First-principles data

HSEsol run on Sr2LuAsO6 (C2/m), fixed Sr2LuSbO6 cell finished: calculated VBM–CBM gap = 4.4 eV
HSE06+D3(BJ) run on ordered ZrSe2.5S0.5 (Pm) finished: calculated VBM–CBM gap = 1.1 eV
HSE06+D3(BJ) run on ordered SnS0.5Se1.5 (Cm), fixed Ge2SSe3 cell finished: calculated VBM–CBM gap = 2.1 eV
HSE06 run on 36H-SiC (P3m1), -2.25% biaxial strain in the (0001) plane, other dimensions held finished: calculated VBM–CBM gap = 2.6 eV [observed: unstrained SiC (4H, P63mc): band gap 3.26 eV (300 K)]
HSE06 run on Ta-W-Co compound Ta5WCo4 (P4/mmm), under 3 GPa finished: calculated VBM–CBM gap = 0.0 eV
v2-sregTM run on cobalt zirconium silicide (Co2ZrSi2) (I4/mmm), +3% isotropic strain within the (100) plane finished: calculated VBM–CBM gap = 0.0 eV
PBEsol+D3(BJ) run on Cd5ZnS3Se3 (P3m1) finished: calculated VBM–CBM gap = 0.6 eV
r²SCAN+D4 run on C6H10N2O4 (Ibam), under 3 GPa finished: calculated VBM–CBM gap = 1.6 eV
r²SCAN+rVV10 run on W5Se8Te2 (P3m1), on the lattice of Pt5Se8Te2 finished: calculated VBM–CBM gap = 0.0 eV
PBEsol run on Ca4Sn2S3O5 (Pm), +1% isotropic strain within the (001) plane finished: calculated VBM–CBM gap = 0.8 eV
HSE12 run on potassium thallium chloride (KTlCl4) (I4_1/a), +4.5% equibiaxial strain in (100), other strain components zero finished: calculated VBM–CBM gap = 4.3 eV
r²SCAN run on KPtAu3C6N6 (P312) (remark: doubtful: a missing or small moment may come from starting with too little spin, or none) finished: calculated VBM–CBM gap = 0.0 eV
GAM run on cesium manganese iodide (Pm-3m) finished: calculated VBM–CBM gap = 1.8 eV
r²SCAN run on WO3 (Pbcn), +2.4% uniaxial strain along [001] finished: calculated VBM–CBM gap = 2.0 eV [observed: WO3 (P21/c): band gap 2.6 eV (n-type)]
HSE06 run on In4Al3As4Sb3 (R3m) finished: calculated VBM–CBM gap = 0.2 eV
HSE06 run on aluminum telluride (Imm2) finished: calculated VBM–CBM gap = 1.8 eV [observed: Al2Te3 (phase not stated): band gap 2.4 eV]
HSE06 run on silver indium selenide (P4_2/m) finished: calculated VBM–CBM gap = 3.2 eV [observed: AgInSe2 (chalcopyrite, I-42d): band gap 1.22 eV (300 K, optical absorption)]
r²SCAN run on sodium aluminum sulfide (NaAlS2) (R-3m) finished: calculated VBM–CBM gap = 1.5 eV
PBEsol+D3 run on carbon dioxide-III (Cmce), +0.75% isotropic strain within the (010) plane finished: calculated VBM–CBM gap = 6.6 eV
rVV10 run on C2H2N2S (Pnma) finished: calculated VBM–CBM gap = 2.0 eV
LAK run on vanadium niobium oxide (VNbO4) (C2/c) finished: calculated VBM–CBM gap = 0.4 eV
HSE06+D3 run on C12H12N2Te2 (P-1), under 6 GPa finished: calculated VBM–CBM gap = 1.8 eV
r²SCAN0 run on Cu2GeSe3 (Cc) (remark: doubtful) finished: calculated VBM–CBM gap = 1.2 eV [observed: band gap 0.81 eV (300 K, optical absorption edge)]
HSE06 run on In6NSb2PAs2 (Cm), +1.2% biaxial strain in the (001) plane finished: calculated VBM–CBM gap = 0.0 eV